First-principles data

r2SCAN+rVV10 predicts that Cs2NaYBi2 in P-4m2 has a volume of 41.7 A^3/atom.
r2SCAN gives Bi2MgTiO6 in P21/c a volume of 12.1 A^3/atom.
PBE gives NiSc2TiO6 in R3 a volume of 11.1 A^3/atom.
r2SCAN+U predicts that Ca2FeCrO6 in P21/c has a volume of 10.8 A^3/atom.
r2SCAN predicts that K5Ni2O6 in C2/m has a volume of 16.8 A^3/atom.
r2SCAN predicts that HfNiGa in P63/mmc (spin polarization neglected) has a volume of 15.4 A^3/atom.
r2SCAN+rVV10 gives ScCrN2 in Fd-3m a volume of 9.9 A^3/atom.
r2SCAN predicts that ordered Na0.5Li0.5AuGe in Imm2 has a volume of 19.0 A^3/atom.
HSE06+D3 gives TiSeS in P3m1 a volume of 19.1 A^3/atom.
r2SCAN gives HfFeP in Pnma (spin polarization neglected) a volume of 13.4 A^3/atom.
r2SCAN gives La6CoBi2 in P4/mnc a volume of 31.7 A^3/atom.
r2SCAN predicts that CoMn2TaO6 in P1 has a volume of 10.8 A^3/atom.
In experiments on RuP2 (Pnnm), the volume is 14.42 Å³/atom (diffraction). PBE predicts that marcasite-type RuP2 in Pnnm has a volume of 14.7 A^3/atom.
r2SCAN gives CaBe2As2 in P-3m1 a volume of 17.6 A^3/atom.
r2SCAN predicts that SrMn4Sb5 in P-6m2 has a volume of 24.4 A^3/atom.
When TlCr5Se8 (C2/m) is measured, the volume is 20.76 Å³/atom (diffraction). r2SCAN predicts that TlCr5Se8 in C2/m has a volume of 21.7 A^3/atom.